Calculated properties

## Cd7S6Cl2 (P-4m2)
r2SCAN+rVV10 results
shear modulus μ: 11 GPa
elastic modulus: 30 GPa

## K2Zn(N3)N (I4/m)
r2SCAN+rVV10 results
cell volume per atom: 20.1 Å³ per atom

## Fe12Rh16Ga3 (Fm-3m)
r2SCAN results
shear modulus μ: 98 GPa
elastic modulus: 254 GPa

## (10-2)-oriented CoNiSi2 surface (P21), no spin
PBEsol results
surface energy: 1.67 J m⁻²

## ordered Ba0.5Sr0.5MgTaN3 (Amm2)
r2SCAN results
calculated E_gap: 1.99 eV

## K5In2SbTe4S4 (P-42m)
r2SCAN+rVV10 results
calculated density: 3.90 g/cc
atomisation energy per atom: 3.12 eV atom⁻¹

## Ru2ZnSn (P63/mmc)
r2SCAN+rVV10 results
bulk modulus B: 168 GPa

## (10-11)-oriented C53O surface (R3m)
r2SCAN results
remark: may be polar
surface energy: 4.16 J m⁻²

## (20-21)-oriented Sr3Ca2As3 surface (P63/mcm)
r2SCAN+rVV10 results
work function Φ: 2.43 eV

## Bi4O7 (P-1)
r2SCAN results
calculated density: 9.15 g/cc
E_hull (compound itself excluded from the hull): -13 meV atom⁻¹
atomisation energy per atom: 3.83 eV atom⁻¹

## Li2MgSiTe4 (I-42m), (101) surface
r2SCAN+rVV10 results
remark: perhaps lowered by a distortion
surface energy: 0.59 J m⁻²

## KY2PaO6 (P-3m1)
r2SCAN+rVV10 results
bulk modulus B: 113 GPa

## (131)-oriented Ba2BiInSeS4 surface (Cmc21)
r2SCAN+rVV10 results
surface energy: 0.72 J m⁻²

## SnAs2O7 (P21)
r2SCAN results
cell volume per atom: 14.8 Å³ per atom

## NaCa2Nd5Al4O16 (Pmm2)
r2SCAN results
remark: 4f moments left out
magnetic moment: 0.00 μ_B/atom

## Pr2GaIrO6 (P21/c)
HSE06 results
remark: 4f levels left out
calculated E_gap: 3.17 eV

## CsMgSc23Hf6Se32S16 (P2/m)
r2SCAN+rVV10 results
magnetic moment: 0.00 μ_B/atom

## ErV17B36 (P6/mmm)
r2SCAN results
cell volume per atom: 8.0 Å³ per atom

## Ti2TaNbC4 (I-4m2), dilute Cu solute
r2SCAN results
enthalpy of solution of Cu: 3.05 eV
enthalpy of solution of Cu at saturation: 3.05 eV
ΔV per Cu atom: 8.6 Å³
change in heat of solution ΔH_sol on going from the elemental reference to saturation: 0.00 eV

## NbFeAs4 (Cm)
r2SCAN results
calculated density: 7.15 g/cc
E_hull (compound itself excluded from the hull): 144 meV atom⁻¹
atomisation energy per atom: 3.98 eV atom⁻¹
DOS at E_F: 0.36 per eV per atom

## La4Zn2NbVO12 (P-1)
r2SCAN results
calculated density: 6.69 g/cc
E_hull (compound itself excluded from the hull): 25 meV atom⁻¹
atomisation energy per atom: 6.27 eV atom⁻¹

## Mg3Se2S (P-3m1)
r2SCAN+rVV10 results
cell volume per atom: 19.3 Å³ per atom

## Fe2Al3 (I4/mmm)
r2SCAN results
maximum magnetic moment on an individual atom: 1.23 μ_B
net magnetization: 0.00 T
absolute DOS spin polarization at E_F: 0.00 %
E(lowest non-FM order) − E(FM): -38 meV per magnetic atom

## Sc2Sb (P4/nmm)
r2SCAN results
cell volume per atom: 23.2 Å³ per atom
observed: volume = 23.09 Å³/atom (293 K, diffraction)

## (103)-oriented LaNi2SbP surface (P4/nmm), no spin
r2SCAN results
surface energy: 1.08 J m⁻²

## Cs2MnSe2 (P42/m)
r2SCAN+rVV10 results
ΔH_f: -1.23 eV atom⁻¹

## Pr2TeSe2 (I-42d)
r2SCAN+rVV10 results
E_hull (compound itself excluded from the hull): 24 meV atom⁻¹

## ordered Li3Ba0.5Ca1.5PN4 (P21/c)
HSE06 results
calculated E_gap: 2.52 eV

## CsTa28Nb16Bi8 (Cmmm)
r2SCAN results
ΔH_f: -0.03 eV atom⁻¹

## Mn2FeRh3 (P-3m1)
r2SCAN results
ΔH_f: -0.38 eV atom⁻¹

## CuTcO4 (I-4)
r2SCAN results
cell volume per atom: 20.6 Å³ per atom

## (0001)-oriented Zr5In4C4 surface (P-3m1)
r2SCAN results
remark: on (0001), nearest to In
energy of dissociatively adsorbed H2 with adjacent fragments, using the r²SCAN functional: 1.11 eV